Computed values

low-cristobalite AlPO4 in No. 20 by PBEsol -> average volume per atom 15.2 Å^3/atom; vs measured: AlPO4 (P3121): volume 12.86 Å³/atom (diffraction)
NaNO2 in Imm2, (010) surface, 5.4 Å film by r2SCAN -> electron affinity (EA) 3.78 eV
Ta2O5 in No. 59 by r²SCANh -> calculated widest gap in the density of states around E_F 3.444 eV, calculated E_LUMO − E_HOMO 3.444 eV; vs measured: Ta2O5 (phase not stated): band gap 4.0 eV (approximate)
Cd2ZnS2Se in No. 44, (010) surface plane, 4.1 Å slab by HSE06@PBE -> calculated band gap 2.74 eV
ScInGaAlN4 in Pm by PBE -> static k value 12.1
GeSi4 in R-3m by PW91 -> calculated widest gap in the density of states around E_F 0.547 eV, calculated E_LUMO − E_HOMO 0.547 eV; vs measured: Si0.8Ge0.2 (alloy, amorphous): optical gap 1.62 eV (film, hydrogenated (a-Si1-xGex:H), glow discharge)
Bi5SbTe9 in No. 8, free-standing 2D crystal, 1 layer thick by PBE+D3(BJ) -> average nearest-neighbor distance 3.058 Å, z_max − z_min of the atomic positions 7.542 Å, a-axis length 7.495 Å
TiPdSi2 in No. 31, (100) surface plane, 3.9 Å slab by PBEsol -> work function 4.61 eV
ordered MoS1.5Te0.5 in No. 156, Te-site As, on 1 of 4 sublattice sites by LDA -> calculated widest gap in the density of states around E_F 0.213 eV, calculated E_LUMO − E_HOMO 0.000 eV
ordered Hg0.4Zn0.6S0.8Se0.2 in No. 160, (11-20) surface plane, 7.9 Å slab by HSE06 -> valence band maximum below the vacuum level 6.42 eV
ordered Si1.5Ge0.5C in No. 119, (100) surface plane, 9.8 Å slab by LDA -> D(E) averaged from about 0.2 eV below to about 0.2 eV above E_F 0.139 states/eV per atom
Au2CdInSn in No. 187, In-site Ag (site 2 of 2), doped with 25% silver by PBEsol -> a-axis length 4.425 Å, unit-cell parameter c 13.12 Å, mean distance between the dopant and its 6 nearest neighbours 2.874 Å, atomic volume change ΔΩ/Ω_0 -0.393 %
beta-GaN, (110) surface plane, 6.4 Å slab by PET-OMAD-S (machine-learned potential) -> γ_surf 1.86 J/m^2
HfSn2SiO8 in P-1 by PBE -> E_f -2.14 eV per atom
rock-salt ScS in Fm-3m, (001) surface, 10.3 Å film by PBEsol -> D(E) averaged from about 0.2 eV below to about 0.2 eV above E_F 0.632 states/eV per atom
ordered SnS0.5SeTe0.5 in No. 6 by PET-MAD-S 1.6 (machine-learned potential) (remark: doubtful: it includes the strain energy of another functional's geometry) -> E_f -0.34 eV per atom
wolframite-type ScTaO4 in P2/c by PBE -> a-axis length 4.833 Å, b-axis length 5.749 Å, unit-cell parameter c 5.151 Å, density ρ 6.730 g/cm³, average nearest-neighbor distance 1.969 Å, β angle of the conventional unit cell 91.37 °
LuThAl6 in No. 187, neutral missing Al atom (12-fold site), periodic cell with 24 atoms by PBEsol -> D(E) averaged from about 0.4 eV below to about 0.4 eV above E_F 0.397 states/eV per atom
TiGeSi in F222, (110) surface, 4.2 Å film by PBEsol -> γ_surf 1.94 J/m^2
AgO4I in No. 121, (100) surface plane, 13.0 Å slab by r2SCAN -> electron affinity (EA) 6.47 eV
TiSe in No. 62, (001) surface plane, 12.3 Å slab by PBEsol -> work function 4.04 eV
ordered Sn0.5Ge0.5 in No. 164 by revPBE+D3(BJ) -> D(E) averaged from about 0.2 eV below to about 0.2 eV above E_F 0.219 states/eV per atom
Mg4AlSb in No. 166, (11-20) surface plane, 7.0 Å slab by PBEsol+D3(BJ) -> D(E) averaged from about 0.2 eV below to about 0.2 eV above E_F 0.454 states/eV per atom
3C-SiC in F-43m, (110) surface, 10.8 Å film, hydrogen-capped by GLLB-SC -> calculated band gap 3.16 eV; vs measured: bulk SiC (3C, F-43m): band gap 2.36 eV (300 K)
KC in Immm, (100) surface, 4.7 Å film by PBE+D3 -> calculated minimum direct band gap 2.941 eV
SrFe2P4O14 in No. 2, Fe-site Ge (site 2 of 2), on 1 of 4 sublattice sites by PBE (remark: not the ground state) -> M_tot per cell 14 μ_B, largest on-site spin moment 3.791 μ_B
ordered Sn0.5Ge0.5O in No. 129, neutral missing Sn atom, periodic cell with 32 atoms by rev-vdW-DF2 -> mean radial shift ⟨Δr⟩ of the defect's first neighbours (negative if inward) 0.183 Å, maximum displacement of a host atom from its unrelaxed position 0.183 Å
ordered YTa0.5Nb0.5O4 in No. 3 by HSE06@PBE -> calculated band gap 5.60 eV
delta-WN, (11-20) surface plane, 7.2 Å slab by PBE -> work function 4.53 eV; vs measured: WN (phase not stated): work function 5 eV (capacitor top electrode material)
ordered Sn0.625Si0.25Ge0.125 in No. 121 by PBEsol -> E_f 0.09 eV per atom
CoPtSi2 in No. 26, (010) surface plane, 5.9 Å slab by PBEsol -> γ_surf 2.37 J/m^2
ScBiSSeTe, neutral Te-on-S antisite (next to 2 Bi and 4 Sc) in a sheet, 20-atom cell by LDA (remark: doubtful) -> valence band maximum below the vacuum level 5.73 eV